Computed values

MgSO4 (magnesium sulphate) (#63), +2.4% axial strain in the [010] direction; PBEsol; theoretical energy band gap 5.54 eV
YLuO3 (#156), -1.5% biaxial strain parallel to (0001); HSE06@PBE; theoretical Eg^dir 5.881 eV
CoCu (#74); MEAM (force field); G_Hill 70.78 GPa; polycrystalline Young's modulus (Hill) 187.7 GPa; largest normal-mode wavenumber at the simulation cell's Brillouin-zone center 239.7 cm^-1; energy relative to the R-3m ordering 30.62 meV/atom; ν_VRH 0.326; polycrystalline longitudinal elastic wave velocity vl 5.604 km s⁻¹
Sn3Si2C3 (P3m1); PBE; theoretical energy band gap 0.00 eV
In2AlN3 (#119), lattice parameters set to Ga2AlN3 values; PBE; elastic modulus C33 335.2 GPa; elastic modulus C44 43.25 GPa
lonsdaleite germanium, uniaxial [11-20] strain of +3%, laterally clamped; GFN1-xTB (tight binding); lowest q = 0 optical phonon frequency ν_opt (minus sign if imaginary) 51.23 cm^-1
rock-salt indium(III) nitride (#225); r²SCAN; ΔEf 0.07 eV atom⁻¹; vs measured: InN (P63mc): formation enthalpy = -4.8 kcal/mol (298 K)
W3Mn (#166); PBEsol; ΔEf 0.11 eV atom⁻¹
Ge2SiC (#25), at 2.5 GPa; PBEsol; DOS within ~0.4 eV of EF 0.145 states/eV per atom
AlB5N6 (#189); GFN1-xTB (tight binding); theoretical energy band gap 2.21 eV
Pd2GeSi (Pmn21), -3% biaxial strain in the (010) plane; PBEsol; DOS within ~0.2 eV of EF 0.230 states/eV per atom; energy difference ΔE with respect to the unstrained lattice 18.18 meV/atom; average in-plane normal stress (+ tensile, − compressive) -6.568 GPa
SnSb2Te4, sheet, isotropic in-plane strain of +1.6%; HSE06 (remark: doubtful: the step to a band edge, which was taken from another method's bands, may not hold here); theoretical energy band gap 0.79 eV
HfTi3C3N (R3m), -1.5% biaxial strain in the (0001) plane; PBE; DOS within ~0.2 eV of EF 0.183 states/eV per atom
SnCSi2O8 (#44); mBJ; effective mass of electrons 0.42 m_e
O3-NaRhO2 (#166); MACE-MPA-0+D3(BJ) (machine-learned potential); atomic volume 10.9 Å³ per atom; vs measured: volume = 10.75 Å³/atom (diffraction)
CoZr3Ni2Si3 (#156); SevenNet-0 (machine-learned potential) (remark: doubtful: it relaxed to a cell whose proportions differ from the given one's by over 8%); atomic volume 16.8 Å³ per atom
InGaS2 (#187), +1.5% biaxial strain parallel to (0001); PBE+D3(BJ); atomic volume 24.4 Å³ per atom
TiMoSi4 (#22); PBE (remark: doubtful: it includes the strain energy of another functional's geometry); ΔEf -0.50 eV atom⁻¹
CuZr (#8), +1.5% biaxial strain parallel to (010); PBEsol; unit-cell parameter a 6.532 angstrom; b-axis length 8.042 angstrom; lattice parameter c 5.381 angstrom; mass density 7.505 g/cm3; average nearest-neighbour interatomic distance 2.606 angstrom; shortest bond length from Zr to its first coordination sphere 2.677 angstrom; vs measured: unstrained CuZr (amorphous): density = 7.3 g/cm³ (melt-spun metallic glass ribbon)
Li2CuS2 (#115), P-4m2 site ordering, fraction of unlike pairs = 33%; vdW-DF2; theoretical energy band gap 0.00 eV
IrNi (#166); r²SCAN; DOS within ~0.4 eV of EF 1.300 states/eV per atom
HfZrSi2O8 (C222); PBE; atomic volume 11.6 Å³ per atom
SnGe (#12), +4.5% biaxial strain in (010), no Poisson relaxation; PBEsol (remark: without LO-TO splitting); highest Γ-point phonon frequency 143 cm^-1
In2S3 (indium sulphide) (#166), -0.75% biaxial strain parallel to (0001); PBE+D3(BJ); strain along the (0001) plane normal 0.659 %
Sn4GeSi3 (#6), -3% axial strain in the [010] direction; PBE; atomic volume 28.0 Å³ per atom
AuHgPbP2 (#8), -3.6% axial strain in the [001] direction; PBEsol; theoretical energy band gap 0.00 eV
Pt2LaZn (#123); PW91; ΔEf -0.70 eV atom⁻¹
V4SiSb2 (#140); PBE; largest local magnetic moment (spin contribution) 0.000 μ_B
LuOs3B2 (#191), -0.8% biaxial strain parallel to (10-10); PBE; DOS within ~0.2 eV of EF 0.512 states/eV per atom; energy difference ΔE with respect to the unstrained lattice 1.704 meV/atom; average in-plane normal stress (+ tensile, − compressive) -3.556 GPa
Co3Al4 (#8); r²SCAN; DOS within ~0.2 eV of EF 0.576 states/eV per atom
CrMnO4 (Cmmm); SevenNet-0 (machine-learned potential); atomic volume 9.9 Å³ per atom; vs measured: CrMnO4 (Cmcm): volume = 12.84 Å³/atom (298 K, diffraction)
NbWMo3 (#42), -1% biaxial strain parallel to (001); MACE-MPA-0 (machine-learned potential); energy difference ΔE with respect to the unstrained lattice 4.596 meV/atom; average in-plane normal stress (+ tensile, − compressive) -4.636 GPa